Crystal & Space group & Case & measured & Functional & Remark & Highest optical phonon frequency at Γ [1/cm] \\
\hline
Be$_{2}$Mg$_{2}$STe$_{3}$ & Pmm2, #25 & - & - & PET-MAD-S 1.6 (machine-learned potential) & without LO-TO splitting & 493 \\
LaMoNAs & P4/nmm, #129 & - & - & PET-OMat-S (machine-learned potential) & without LO-TO splitting & 582 \\
VAu & Pmma, #51 & - & - & PET-MAD-S 1.6 (machine-learned potential) & without LO-TO splitting & 261 \\
Hf$_{3}$P$_{4}$ & R$\bar{3}$m, #166 & constrained to the Th$_{3}$P$_{4}$ lattice & - & PBEsol & without LO-TO splitting & 244 \\
K2NiF4-type Rb$_{2}$MgF$_{4}$ & I4/mmm, #139 & - & - & PBEsol & without LO-TO splitting & 412 \\
YInO$_{3}$ (yttrium indium oxide) & P6$_{3}$/mmc, #194 & - & YInO3 (P63cm): highest zone-centre phonon = 611 cm⁻¹ (powder, 295 K, Raman) & HSE06 & without LO-TO splitting & 635 \\
BaCaS2 & R-3m & +1.6% biaxial strain in the (0001) plane, other dimensions held & - & r2SCAN & without LO-TO splitting & 240 \\
ZrTaMo2 & Fm-3m & - & - & r2SCAN & without LO-TO splitting & 225 \\
CdHgZn$_{5}$S$_{7}$ & R3m, #160 & - & - & MACE-MPA-0+D3(BJ) (machine-learned potential) & without LO-TO splitting & 338 \\
D022 VPd$_{3}$ & - & +2% biaxial strain parallel to (001), zero out-of-plane strain & - & r2SCAN & without LO-TO splitting & 195 \\
MnSb$_{2}$ (manganese diantimonide) & Pnnm, #58 & - & - & PET-OMat-S (machine-learned potential) & without LO-TO splitting & 284 \\
Fe$_{2}$CuAl$_{3}$ & P4/mmm, #123 & uniaxial strain ∥ [110]: -0.75% & - & PBEsol & without LO-TO splitting & 376 \\
Mg$_{3}$ZnSTe$_{3}$ & R3m, #160 & - & - & PBEsol & without LO-TO splitting & 297 \\
Tl$_{4}$Bi & P$\bar{3}$m1, #164 & - & - & HSE06 & without LO-TO splitting & 76 \\
Ti2MoAu & Fm-3m & - & - & MACE-MPA-0 (machine-learned potential) & without LO-TO splitting & 239 \\
Co$_{2}$NiGe$_{2}$ & R3m, #160 & uniaxial strain ∥ [11$\bar{2}$0]: +1.6% & - & SevenNet-l3i5 (machine-learned potential) & without LO-TO splitting & 264 \\
Pb$_{3}$Sn$_{3}$Se$_{2}$Te$_{4}$ & C2/m, #12 & +3% biaxial strain parallel to (010), zero out-of-plane strain & - & PBEsol & doubtful: differences from other cells or methods may come from unequal k-meshes, smearings or other settings; without LO-TO splitting & 120 \\
Ru$_{3}$Ni$_{2}$Al$_{5}$ & P2/m, #10 & - & - & PBEsol & without LO-TO splitting & 430 \\
BiNbO4 & P2/c & - & BiNbO4 (Pnna): highest zone-centre phonon = 894 cm⁻¹ (powder, Raman scattering at room temperature) & r2SCAN & without LO-TO splitting & 741 \\
CuC$_{4}$N$_{3}$ & Ima2, #46 & constrained to the AgC$_{4}$N$_{3}$ lattice & - & PET-OMat-S+D3(BJ) (machine-learned potential) & without LO-TO splitting & 2193 \\
In$_{4}$AlSb$_{5}$ & R3m, #160 & - & - & PET-OMat-S (machine-learned potential) & without LO-TO splitting & 293 \\
ZnCrO$_{4}$ (zinc chromate) & P2/c, #13 & - & - & PBEsol & without LO-TO splitting & 849 \\
K2NiF4-type Ca2SiO4 & I4/mmm & +3% shear strain between [001] and [100] & - & MACE-MPA-0 (machine-learned potential) & without LO-TO splitting & 689 \\
ZrNb$_{3}$C$_{2}$P$_{2}$ & P3m1, #156 & constrained to the TiNb$_{3}$C$_{2}$P$_{2}$ lattice & - & PBEsol & without LO-TO splitting & 664 \\
2H-SiC & P63mc & +3.6% shear strain between [11-20] and [1-100] & unstrained SiC (3C (zinc blende), F-43m): highest zone-centre phonon = 797.5 cm⁻¹ (292 K, FTIR reflectance) & PBEsol & without LO-TO splitting & 829 \\
RbMgInCl$_{6}$ & P312, #149 & constrained to the RbMgBiCl$_{6}$ lattice & - & r2SCAN & without LO-TO splitting & 273 \\
Ca$_{6}$S$_{5}$Se & C2/m, #12 & at 4 GPa & - & r2SCAN & without LO-TO splitting & 294 \\
NaInSe$_{2}$ & P$\bar{3}$m1, #164 & -3% biaxial strain parallel to (0001), zero out-of-plane strain & - & r2SCAN & without LO-TO splitting & 228 \\
PtMn & Pm$\bar{3}$m, #221 & - & - & PET-OMat-S (machine-learned potential) & not the ground state; without LO-TO splitting & 194 \\
NaBiTi2O6 & Imm2 & - & - & r2SCAN & without LO-TO splitting & 813 \\
CrAl$_{2}$ & P6/mmm, #191 & - & - & PBEsol & without LO-TO splitting & 447 \\
AlAsO$_{4}$ (aluminum arsenate) & I$\bar{4}$, #82 & - & - & PBEsol & without LO-TO splitting & 949 \\